{"formula": "CoNi4", "sg": "I4/m", "case": "(101) surface, 8.8 Å film", "xc": "HISS", "remark": "doubtful: it includes the strain energy of another functional's geometry", "surface formation energy [J m⁻²]": 1.17}
{"formula": "ZnSnSCl2", "sg": "Cmcm", "xc": "r²SCAN+rVV10", "average electron effective mass [mₑ]": 0.64}
{"formula": "Sc4ZrO", "sg": "P-1", "case": "neutral Sc vacancy (14-fold site), 36-atom cell, from the pure elements", "xc": "PBEsol", "E_f [eV]": 2.24}
{"formula": "Mo1 Pt5", "sg": "#65", "case": "(100) surface, 7.8 Å slab", "xc": "TM", "work function [eV]": 5.31}
{"formula": "Cu1 Hf1 Sc1", "sg": "#129", "xc": "WC", "near-Fermi-level density of states (DOS, window half-width ≈ 0.2 eV) [states/eV per atom]": 1.269}
{"formula": "wurtzite gallium nitride", "sg": "#186", "case": "Ni_Ga, 1 in every 18 substituted", "xc": "r2SCAN", "total spin magnetic moment of the cell [Bohr magnetons]": 3, "largest atomic spin magnetic moment [Bohr magnetons]": 1.765}
{"formula": "silver(II,III) oxide", "sg": "#14", "xc": "PBEsol", "atomic volume [A^3/atom]": 12.9, "lab value": "volume = 12.84 Å³/atom (diffraction)"}
{"formula": "Au3 Rh2 Y3", "case": "(10-10)-oriented slab, approximately 12 Å thick, indexed in the ordered unit cell, with Ru on the outermost Rh sites", "xc": "HSE06", "calculated band-gap energy [eV]": 0.00}
{"formula": "Mg4La2IrCu", "sg": "Amm2", "case": "neutral Ir-on-Mg antisite (next to 1 Cu, 2 Ir, 5 La and 4 Mg), 24-atom cell, from the pure elements", "xc": "PBEsol", "E_f [eV]": 0.31}
{"formula": "Fr2HCl", "sg": "R-3m", "case": "neutral Cl vacancy, 28-atom cell", "xc": "SOGGA", "remark": "doubtful: the moment doesn't fit the electron count, so bands are partly filled on this k-mesh", "total spin magnetic moment of the cell [Bohr magnetons]": 0.753, "largest atomic spin magnetic moment [Bohr magnetons]": 0.013}
{"formula": "sodium hexafluoroscandate", "sg": "#14", "case": "Se_F (site 1 of 3), 1 in every 24 substituted", "xc": "r2SCAN", "energy of substitution [eV]": 6.37}
{"formula": "AuNiBi", "sg": "F-43m", "xc": "HSE06", "near-Fermi-level density of states (DOS, window half-width ≈ 0.4 eV) [states/eV per atom]": 0.339}
{"formula": "C2 Co1 Nb1", "sg": "#123", "xc": "PBEsol", "near-Fermi-level density of states (DOS, window half-width ≈ 0.4 eV) [states/eV per atom]": 0.606, "isotropic shear modulus μ (Hill approximation) [GPa]": 133.3, "VRH-averaged elastic modulus E [GPa]": 348.0, "mixing enthalpy with respect to Fm-3m NbC and Fm-3m CoC [meV per atom]": 192.6, "Poisson's ratio ν_H in the Hill approximation": 0.306, "isotropic aggregate V_P [km s⁻¹]": 7.975}
{"formula": "C1 P1 Sc3", "sg": "#63", "case": "F_C, 1 in every 6 substituted", "xc": "r2SCAN", "remark": "doubtful: the average over energy may be far from the value at the Fermi level itself, and can even change the other way", "near-Fermi-level density of states (DOS, window half-width ≈ 0.4 eV) [states/eV per atom]": 0.674}
{"formula": "Ag1 O3 Se1", "sg": "#2", "case": "free-standing 2D crystal, layer number N = 1", "xc": "r²SCAN+D3(BJ)", "cleaving energy [J m⁻²]": 0.35}
{"formula": "Al1 Ti2 W1", "sg": "#225", "case": "(110) surface, 11.1 Å slab", "xc": "HSE12", "near-Fermi-level density of states (DOS, window half-width ≈ 0.2 eV) [states/eV per atom]": 0.552}
{"formula": "Cs2 F5 Zn1", "sg": "#123", "case": "neutral V_Cs, 32-atom supercell, referenced to the pure elements", "xc": "PBEsol", "E_f [eV]": 6.40}
{"formula": "Al4 As1 Cd1 P2 Sb1 Se1", "sg": "#6", "xc": "PBEsol", "remark": "doubtful", "average electron effective mass [mₑ]": 0.34}
{"formula": "As4 In7 P3", "sg": "#44", "case": "neutral As_In (site 2 of 4), 28-atom supercell, referenced to the pure elements", "xc": "r²SCAN+rVV10", "E_f [eV]": 2.13}
{"formula": "Fe5 Ni1 Pd2 Pt2", "sg": "#99", "xc": "r2SCAN", "net magnetization [Bohr magnetons per atom]": 1.76}
{"formula": "As1 Co1 Ni1", "sg": "#189", "case": "neutral H_i, 27-atom supercell, referenced to the pure elements", "xc": "HSE06", "remark": "doubtful: it includes the strain energy of another functional's geometry", "E_f [eV]": 0.46}
{"formula": "N3 Sc2 Zr1", "sg": "#164", "case": "(10-10) surface, 13.8 Å slab", "xc": "HSE12s", "near-Fermi-level density of states (DOS, window half-width ≈ 0.2 eV) [states/eV per atom]": 0.117}
{"formula": "Ba2HgAsSb", "sg": "P21/m", "case": "(010) surface, 9.4 Å film", "xc": "optB88-vdW", "IP [eV]": 3.93}
{"formula": "As1 Ga4 In1 Sb4", "sg": "#160", "case": "(11-20) surface, 4.3 Å slab", "xc": "PET-OMat-S (machine-learned potential)", "surface formation energy [J m⁻²]": 0.33}